Simulation summary

crystal & symmetry & system & method & remark & result & measured \\
\hline
CuAuZn$_2$ & No. 123 & - & MACE-MPA-0 (machine-learned potential) & - & G$_H$ 20.95 GPa; polycrystalline Young's modulus (Hill) 59.21 GPa; elastic stiffness constant C$_{11}$ 115.2 GPa; elastic stiffness constant C$_{12}$ 112.8 GPa; elastic stiffness constant C$_{13}$ 110.0 GPa; elastic stiffness constant C$_{33}$ 130.0 GPa & - \\
Au2Mn & C2/m & - & r2SCAN & - & mean density of states in a window of roughly ±0.4 eV centred on E$_F$ 0.318 states/eV per atom; DOS spin polarization near E$_F$ -11.71 %; frequency of the highest optical mode at Γ in the computed cell 205.5 1/cm; highest spin moment of any atom 4.212 μB & Au2Mn (I4/mmm): ordered moment 3.5 μB (for Mn) \\
ordered NbS$_{0.75}$Se$_{1.25}$ & No. 156 & -1.2% uniaxial strain along [1-100] & optB86b-vdW & - & mean density of states in a window of roughly ±0.4 eV centred on E$_F$ 0.732 states/eV per atom & - \\
GePb$_2$Te$_3$ & No. 164 & at 4 GPa & PBEsol & without LO-TO splitting & maximum zone-center phonon frequency (no LO-TO splitting) 155 1/cm & - \\
InNaS$_2$ & No. 156 & - & AM05 & without LO-TO splitting & maximum zone-center phonon frequency (no LO-TO splitting) 296 1/cm & InNaS2 (rhombohedral layered, R-3m): highest zone-centre phonon 293 cm⁻¹ (film, 300 K, Raman) \\
Al$_3$PAs$_2$ & No. 44 & +3% biaxial strain in the (001) plane & r2SCAN & - & lattice parameter along the a axis 4.086 angstrom; unit-cell parameter b 12.25 angstrom; cell length c 5.437 angstrom; density 3.195 g/cm3; mean nearest-neighbor separation 2.425 angstrom; shortest P–neighbor distance in the first coordination shell 2.397 angstrom & - \\
V$_2$CuTe$_4$ & No. 12 & - & MACE-MPA-0 (machine-learned potential) & - & formation energy -0.27 eV/atom & - \\
Zr$_2$HfS$_2$Se$_2$Te$_2$ & No. 8 & +1.2% biaxial strain in the (001) plane & HSE06+D3(BJ) & - & calculated band gap 0.00 eV & - \\
CdPt$_3$ & No. 123 & - & HSE06 & - & mean density of states in a window of roughly ±0.2 eV centred on E$_F$ 0.649 states/eV per atom; average Fermi velocity 5.843 10⁵ m/s; G$_H$ 62.69 GPa; polycrystalline Young's modulus (Hill) 170.9 GPa; elastic stiffness constant C$_{11}$ 317.7 GPa; elastic stiffness constant C$_{12}$ 121.9 GPa & - \\
PbSnBe$_2$P$_4$ & No. 82 & - & PBEsol & without LO-TO splitting & maximum zone-center phonon frequency (no LO-TO splitting) 602 1/cm & - \\
TiCu$_2$S$_3$ & No. 12 & - & r2SCAN & doubtful & direction-averaged hole mass m$_h$ (harmonic mean) 0.645 m_0 & - \\
AuKS$_3$ & No. 15 & - & HSEsol & - & atomic volume 26.5 A^3/atom & - \\
Cu$_4$Ru & No. 166 & - & PBEsol & - & atomic volume 11.9 A^3/atom & - \\
half-Heusler RhScTe & - & +2.25% biaxial strain in the (001) plane & r2SCAN & - & atomic volume 21.1 A^3/atom & - \\
PdTa$_3$ & No. 65 & - & PBEsol & without LO-TO splitting & maximum zone-center phonon frequency (no LO-TO splitting) 186 1/cm & - \\
GaSe & No. 12 & - & vdW-DF2 & - & calculated band gap 0.50 eV & GaSe (phase not stated): band gap 2.0 eV \\
Ti4ZnInO2 & P-6m2 & +1.2% biaxial strain in the (10-10) plane & PET-OMAD-S (machine-learned potential) & - & total energy per atom referenced to zero strain 3.389 meV atom⁻¹; avg. in-plane stress (+ = tension) 3.103 GPa & - \\
YClIBr & No. 5 & - & HSE06+D3 & - & atomic volume 39.1 A^3/atom & - \\
InGaAl2N4 & C2/m & - & evGW@r2SCAN & - & calculated band gap 3.64 eV & - \\
BiHgRbBr$_3$Cl$_3$ & No. 1 & - & MS-PBEl & - & formation energy -1.00 eV/atom & - \\
Ru$_2$CaBa$_3$O$_9$ & No. 164 & - & r2SCAN & - & calculated band gap 0.00 eV & - \\
InLaYAl & F-43m & - & r2SCAN & - & mean density of states in a window of roughly ±0.2 eV centred on E$_F$ 0.422 states/eV per atom; average Fermi velocity 4.978 10⁵ m/s & - \\
WTi$_2$B$_6$ & No. 166 & - & PBEsol+DMFT & - & highest long-lived on-site d-electron moment in the paramagnetic (PM) phase 0.076 μB; largest unscreened (instantaneous) d-shell local moment 1.555 μB; quasiparticle mass enhancement 1.064 & - \\
Eu3Mg2Cu2P4 & P-3m1 & - & MACE-MPA-0 (machine-learned potential) & - & lowest zone-center optical phonon frequency (negative if imaginary) 54.08 1/cm & - \\